First-principles data

Q: What does r2SCAN ΔSCF with a full core hole give for the F–Si(O)(O)–O–Si–SH dimer under −1.5% strain?
A: The O 1s CLS is -0.37 eV and the right-atom Si 2p BE shift is 1.44 eV.

Q: What does our DFT code (r2SCAN) give for GaAs containing 10^19.1 Mg atoms/cm³, grown at 475 °C and anion richness 0.7 (0 = anion-poor, 1 = anion-rich)?
A: The common logarithm of the number of holes per cubic centimeter is 19.10, the acceptor transition level relative to the VBM is 0.0208 eV, the common logarithm of the compensating charge per cubic centimetre is 12.5 and the supersaturation in energy terms is 0.158 eV.

Task: estimate the DFT (PBE) result for MoAlB (Cmcm).
Answer: volume per atom 12.3 Å³/atom
In experiments on it, the volume is 11.61 Å³/atom (diffraction).

Task: estimate the r2SCAN meta-GGA result for Al4LaSr (Pmma, No. 51).
Answer: E_form -0.38 eV atom⁻¹

Task: estimate the r2SCAN+rVV10 result for the (111) surface of YIn3Te4 (Pm-3m).
Answer: E_surf 0.43 J m⁻²

Task: estimate the PET-MAD (on structures that it relaxed, not DFT) result for the (111) surface of ErNiC2 (Amm2).
Answer: activation energy for dissociative chemisorption of N2(g) (ML potential energies and geometries) 1.26 eV and MLIP activation barrier Ea for dissociation of adsorbed N2 at MLIP-optimized geometries 2.34 eV

Task: estimate the r2SCAN+rVV10 result for AlLa4Te3 (Pm-3m, No. 221).
Answer: magnetic moment per atom 0.00 μ_B/atom

Q: What does r2SCAN meta-GGA give for Ga2Zr (I41/amd, No. 141)?
A: The modulus of rigidity is 70 GPa and the Young's modulus E is 173 GPa.

Q: What does DFT (PBE) give for a surface of H–Si–CH2–Si–Br dimers strained by +1%?
A: The energy cost of strain and steric crowding is 0.29 eV per dimer and the ionization energy is 4.90 eV.

Q: What does our DFT code (LDA) give for the (111) diamond surface with 2/3 ML H and 1/3 ML Br coverage at a strain of −1.5% (remark: counted from the hydrogen-terminated face)?
A: The induced surface stress is -0.858 N/m.

Task: estimate the r2SCAN+rVV10 result for P on S's site in LiYS2 (R-3m).
Answer: room-temperature emission bandwidth 0.44 eV and Huang-Rhys factor of the defect 18.6

Q: What does our DFT code (PBE) give for a layer of palladium on the (0001) face of ruthenium?
A: The d-band centre position Ed is -2.34 eV, the lowest exchange energy Eex with the second layer is 1.00 eV, the OH scaling-relation residual is -0.08 eV, the overpotential for ORR is 0.927 V and the hydrogen overpotential is 0.17 V.

Task: estimate the DFT (PBE) result for the CdLa2Pt2 (201) surface (P4/mbm, No. 127).
Answer: work function φ 3.00 eV

Q: What does r2SCAN+D4 give for AlGaSeTe (Fmmm, No. 69)?
A: The volume per atom is 26.7 Å³/atom.

Q: What does r2SCAN meta-GGA give for LiBaPd (P4/nmm)?
A: The density is 5.32 g/cm3, the decomposition energy (negative if stable) is 6 meV atom⁻¹, the cohesive energy per atom is 2.97 eV atom⁻¹ and the density of states at the Fermi level is 0.46 per eV per atom.

Task: estimate the r2SCAN+U ΔSCF result for KAlF4 (P4/mbm).
Answer: energy separation from the Eu²⁺ 5d level up to the CBM 1.53 eV

Task: estimate the VASP (PBEsol) result for GaSb, doped with 10^20.1 cm⁻³ Zn, grown at 700 °C with anion share 0.8 and 10^−1 bar of hydrogen, annealed at 400 °C (remark: in holes, at the solubility limit).
Answer: common logarithm of the doping limit per cubic centimetre 20.76

Task: estimate the r2SCAN+rVV10 result for I6SrTh (P-31c, No. 163).
Answer: volume per atom 47.0 Å³/atom

Q: What does HSE06 hybrid DFT give for Au2BaS4Sn (I222, No. 23)?
A: The calculated smallest direct gap is 1.85 eV.

Task: estimate the r2SCAN meta-GGA result for the Pt2RaY (001) surface (Pmmn, No. 59).
Answer: E_surf 0.17 J m⁻²

Task: estimate the DFT code (r2SCAN, Freysoldt) result for threefold vacancy beside Sn in HfO2, 5 nm on 3 nm of SiO2.
Answer: binding energy 0.379 eV, MW 1.86 V, log10 retention time (s) 2.65 and log10 of the erase time in seconds -0.268

Q: What does r2SCAN meta-GGA give for CdF6NaY (Imm2, No. 44)?
A: The volume per atom is 13.1 Å³/atom.

Q: What does r2SCAN meta-GGA give for B4Lu2Ru5 (Fmmm, No. 69)?
A: The density is 10.16 g/cm3, the decomposition energy (negative if stable) is 76 meV atom⁻¹, the cohesive energy per atom is 6.42 eV atom⁻¹ and the density of states at the Fermi level is 0.63 per eV per atom.

Task: estimate the r2SCAN+rVV10 result for LiRhO2 (P-3m1).
Answer: E_form -1.40 eV atom⁻¹

Q: What does r2SCAN+rVV10 give for Pd3S4U (Pm-3n, No. 223)?
A: The density is 7.72 g/cm3, the decomposition energy (negative if stable) is -20 meV atom⁻¹, the cohesive energy per atom is 4.93 eV atom⁻¹ and the density of states at the Fermi level is 0.27 per eV per atom.

Task: estimate the r2SCAN meta-GGA result for BaNiSi (Pnma, No. 62).
Answer: E_form -0.52 eV atom⁻¹

Q: What does our DFT code (r2SCAN) give for GaAs, doped with 10^18.36 cm⁻³ Be, grown at 500 °C with anion share 0.65 (remark: an upper limit)?
A: The common logarithm of the compensating charge per cubic centimetre is 12.

Task: estimate the r2SCAN meta-GGA result for La2CuGaSi (Cmcm).
Answer: volume per atom 23.9 Å³/atom

Task: estimate the r2SCAN+rVV10 result for CCa3Ir (Immm, No. 71).
Answer: magnetic moment per atom 0.00 μ_B/atom

Task: estimate the r2SCAN+rVV10 result for YbGeTe2 (Fd-3m).
Answer: E_form -0.86 eV atom⁻¹

Task: estimate the r2SCAN meta-GGA result for BaPtP (P-6m2).
Answer: E_form -1.19 eV atom⁻¹

Q: What does DFT (PBEsol) give for B2ErFe2 (I4/mmm, No. 139)?
A: The volume per atom is 11.5 Å³/atom.
Measurements on it find a volume of 11.60 Å³/atom (diffraction).